Computed values

| Formula | Space group | Functional | Remark | V/N [Å3/atom] | experiment |
|---|---|---|---|---|---|
| tetragonal Mg3Sc4Al | P4/mmm | DFT-PBEsol | - | 21.6 | - |
| monoclinic Sc3Au2Al3Zn | Cm | MACE-MPA-0 (machine-learned potential) | - | 18.4 | - |
| MnCu2Al Heusler alloy | Fm-3m | DFT (r2SCAN) | - | 12.9 | volume = 13.17 Å³/atom (diffraction) |
| orthorhombic Cu5Ge | Cmmm | DFT (r2SCAN) | - | 12.0 | - |
| orthorhombic Sc4Ni3PtPd4Zn2Cd2 | Fmm2 | MACE-MPA-0 (machine-learned potential) | - | 16.2 | - |
| orthorhombic Pd4Cu5 | Immm | DFT (LDA) | - | 12.4 | - |
| monoclinic PbCdBr2I2 | C2/m | r2SCAN+D3(BJ) | - | 36.1 | - |
| tetragonal KLi2F3 | I4/mmm | PET-MAD-S 1.6 (machine-learned potential) | - | 11.4 | - |
| monoclinic Co2Ni2IrAl5 | C2/m | hybrid DFT (HSE06) | - | 11.9 | - |
| orthorhombic RbBaBr3 | Pmmn | DFT (r2SCAN) | - | 40.5 | - |
| orthorhombic Ti7Rh | Immm | DFT-PBEsol | - | 16.0 | - |
| tetragonal YSc2InC | P4/mmm | DFT-PBEsol | - | 19.9 | - |
| Zn3Se2Te | I-4m2 | DFT-PBEsol | - | 24.1 | - |
| FeIr2Ni8 | C2/m | DFT (r2SCAN) | doubtful | 11.5 | - |
| BeZn2Se3 | P3m1 | PBE0+SOC | - | 21.1 | - |
| tetragonal ZrPd5Ag2 | I4/mmm | EAM (force field) | - | 16.5 | - |